DFT results

According to PBEsol, P substituting for As (next to 2 Hf and 4 La) in La4HfAs5 [I4] (1 in 15) has a unit cell dimension a of 9.362 Å, a c lattice constant of 5.986 Å, a mean dopant-site bond length (CN = 6) of 2.931 Å and a relative change in volume per atom of -0.146 %.
At the r2SCAN level, the point defect Ag(Mg) (site 2 of 2) in ordered Mg0.4Zn0.6S0.2Se0.8 [R3m, rhombohedral] (1-in-8 replacement) shows a unit cell dimension a of 4.020 Å, a c lattice constant of 50.20 Å, a mean dopant-site bond length (CN = 4) of 2.601 Å and a relative change in volume per atom of -0.001 %.
According to r2SCAN, the point defect Ag(Ti) in TiW7 [P-4m2, tetragonal] (1-in-4 replacement) has a unit cell dimension a of 5.057 Å, a c lattice constant of 5.042 Å, a mean dopant-site bond length (CN = 14) of 2.948 Å and a relative change in volume per atom of 0.137 %.
According to r2SCAN, Se substituting for Br (site 1 of 4) in CsTlBr4 [P212121] (3.12% Se) has a unit cell dimension a of 6.972 Å, a b of 7.630 Å, a c lattice constant of 18.14 Å, a mean shortest interatomic distance from the doping site of 2.573 Å and a relative change in volume per atom of 0.274 %.
At the r2SCAN level, the point defect Li(Hg) (site 2 of 2) in Hg2GeSe4 [I-4, tetragonal] (1-in-10 replacement) shows a unit cell dimension a of 5.739 Å, a c lattice constant of 11.41 Å, a mean dopant-site bond length (CN = 4) of 2.572 Å and a relative change in volume per atom of -1.335 %.
According to r2SCAN, the point defect Mn(Fe) in CrFe2AlC [P4/mmm, tetragonal] (1-in-12 replacement) has a unit cell dimension a of 3.792 Å, a c lattice constant of 3.941 Å, a mean dopant-site bond length (CN = 2) of 1.948 Å and a relative change in volume per atom of 1.304 %.
According to HSE06, Ca4BiTe2I [I4/mmm, tetragonal] has a unit cell dimension a of 6.417 Å, a c lattice constant of 13.06 Å, a calculated density of 4.640 g/cc, a ⟨dNN⟩ of 3.160 Å and a shortest nearest-neighbor distance of 3.076 Å.
At the r2SCAN level, Li6FeCl8 [Fm-3m] shows a unit cell dimension a of 10.20 Å. In the lab, it shows a = 10.311 Å (neutron powder diffraction).
According to r2SCAN, CaAuAs [P31m] has a unit cell dimension a of 7.187 Å and a c lattice constant of 4.247 Å.
According to r2SCAN, the point defect Cu(Al) (6-fold site) in δ-Al3Ni2 (1-in-18 replacement) has a unit cell dimension a of 3.994 Å, a c lattice constant of 4.874 Å, a mean dopant-site bond length (CN = 6) of 2.426 Å and a relative change in volume per atom of -0.360 %.
According to r2SCAN, the point defect As(Ni) in β1-trinickel silicide (1-in-24 replacement) has a unit cell dimension a of 3.484 Å, a mean dopant-site bond length (CN = 12) of 2.498 Å and a relative change in volume per atom of 1.727 %.
According to r2SCAN, the point defect Cd(Zn) (next to 4 Te) in ordered Hg0.5Zn0.5Se0.5Te0.5 [P-4m2, tetragonal] (1-in-8 replacement) has a unit cell dimension a of 4.355 Å, a c lattice constant of 12.30 Å, a mean dopant-site bond length (CN = 4) of 2.793 Å and a relative change in volume per atom of 1.347 %.
At the r2SCAN level, Ga substituting for Ge in TiMnCoGe [F-43m] (1 in 8) shows a unit cell dimension a of 5.776 Å, a mean dopant-site bond length (CN = 8) of 2.513 Å and a relative change in volume per atom of 0.234 %.
At the r2SCAN level, ordered Ba0.5Sr0.5Ge [Pmc21, orthorhombic] shows a unit cell dimension a of 4.232 Å, a b of 6.326 Å and a c lattice constant of 9.195 Å.
According to r2SCAN, KHO [P21/c, monoclinic] has a unit cell dimension a of 5.605 Å, a b of 3.966 Å, a c lattice constant of 7.843 Å, a calculated density of 2.286 g/cc, a ⟨dNN⟩ of 1.538 Å and a β (conventional cell) of 110.8 deg. In the lab, it shows a = 5.947 Å (77 K, neutron powder diffraction, on the paper's own axes). In the lab, KHO (P21/m) shows a density of 2.06 g/cm³ (298 K).
According to r2SCAN, the point defect Fe(Pt) (next to 8 Co and 4 Pt) in Co4Pt5 [I4/mmm, tetragonal] (1-in-15 replacement) has a unit cell dimension a of 8.077 Å, a c lattice constant of 3.710 Å, a mean dopant-site bond length (CN = 12) of 2.640 Å and a relative change in volume per atom of -1.136 %.
At the r2SCAN level, the point defect N(O) (site 1 of 4) in strontium stannate [C2221, orthorhombic] (1-in-24 replacement) shows a unit cell dimension a of 5.790 Å, a b of 10.05 Å, a c lattice constant of 9.790 Å, a mean dopant-site bond length (CN = 2) of 2.070 Å and a relative change in volume per atom of 0.659 %.
At the r2SCAN level, the point defect Mn(Rh) in CsCl-type RhIn [Pm-3m, cubic] (1-in-16 replacement) shows a unit cell dimension a of 3.199 Å, a mean dopant-site bond length (CN = 8) of 2.736 Å and a relative change in volume per atom of -0.477 %.
At the r2SCAN+D3(BJ) level, the point defect Cl(Se) (next to 1 Ir and 2 Sn) in IrSnSe4 [C2/m, monoclinic] (1-in-24 replacement) shows a unit cell dimension a of 11.55 Å, a b of 3.730 Å, a c lattice constant of 6.618 Å, a mean dopant-site bond length (CN = 3) of 2.705 Å and a relative change in volume per atom of 0.466 %.
According to r2SCAN, Rh substituting for Ti in geikielite (MgTiO3) [R-3] (1 in 8) has a unit cell dimension a of 5.058 Å, a c lattice constant of 13.90 Å, a mean dopant-site bond length (CN = 6) of 2.004 Å and a relative change in volume per atom of 0.270 %.
At the HSE06 level, the point defect P(O) (site 2 of 2) in MgIn2GeO6 [R3, rhombohedral] (1-in-24 replacement) shows a unit cell dimension a of 5.311 Å, a c lattice constant of 14.08 Å, a mean dopant-site bond length (CN = 4) of 2.388 Å and a relative change in volume per atom of 4.370 %.
At the r2SCAN level, tetragonal Ru2Si3 [P-4c2] shows a unit cell dimension a of 5.572 Å, a c lattice constant of 8.864 Å, a calculated density of 6.913 g/cc, a ⟨dNN⟩ of 2.328 Å and an average distance between Ru and its 6 nearest neighbours of 2.443 Å. Measurements on it find a = 5.52 Å (tetragonal) and a density of 6.96 g/cm³ (tetragonal, 300 K).
According to r2SCAN, Ca2Au4AgGa3 [P-4m2, tetragonal] has a unit cell dimension a of 4.324 Å and a c lattice constant of 11.06 Å.
At the r2SCAN level, the point defect Pt(Mo) in molybdenum phosphide [P3m1, trigonal] (1-in-18 replacement) shows a unit cell dimension a of 3.240 Å, a c lattice constant of 3.190 Å, a mean dopant-site bond length (CN = 6) of 2.505 Å and a relative change in volume per atom of 0.569 %.
According to r2SCAN, the point defect Si(Cu) in stannite Cu2HgGeS4 (dopant: Si, 10%) has a unit cell dimension a of 5.474 Å, a c lattice constant of 10.82 Å, a mean dopant-site bond length (CN = 4) of 2.155 Å and a relative change in volume per atom of 1.764 %.
At the r2SCAN+D3(BJ) level, the point defect Mn(Bi) (site 2 of 3) in Bi2Te [P-3m1, trigonal] (1-in-24 replacement) shows a unit cell dimension a of 4.425 Å, a c lattice constant of 18.27 Å, a mean dopant-site bond length (CN = 6) of 2.971 Å and a relative change in volume per atom of -1.740 %.
According to r2SCAN, MgCdZnSe3 [P3m1, trigonal] has a unit cell dimension a of 4.179 Å and a c lattice constant of 10.28 Å.
According to PBEsol, the point defect Pt(Pd) (5-fold site) in La2Pd3ZnSn4 [C222, orthorhombic] (1-in-9 replacement) has a unit cell dimension a of 6.348 Å, a b of 6.358 Å, a c lattice constant of 10.99 Å, a mean dopant-site bond length (CN = 5) of 2.672 Å and a relative change in volume per atom of 0.051 %.
At the r2SCAN level, LaAu9Zn3 [P-1, triclinic] shows a unit cell dimension a of 5.356 Å, a b of 6.917 Å and a c lattice constant of 7.233 Å.
According to r2SCAN, Ca substituting for Y (next to 1 Sc, 8 Y and 4 Zn) in Y2ScZn [P4mm] (1 in 16) has a unit cell dimension a of 3.469 Å, a c lattice constant of 8.669 Å, a mean dopant-site bond length (CN = 13) of 3.452 Å and a relative change in volume per atom of 0.373 %.
At the r2SCAN level, Tl substituting for In in YInO3 [P63cm] (1 in 6) shows a unit cell dimension a of 6.319 Å, a c lattice constant of 12.28 Å, a mean dopant-site bond length (CN = 5) of 2.197 Å and a relative change in volume per atom of 1.030 %.
According to r2SCAN, Sn substituting for In (site 5 of 8) in In8PAs7 [Cm] (1 in 16) has a unit cell dimension a of 29.08 Å, a b of 4.325 Å, a c lattice constant of 7.475 Å, a mean dopant-site bond length (CN = 4) of 2.675 Å and a relative change in volume per atom of 0.940 %.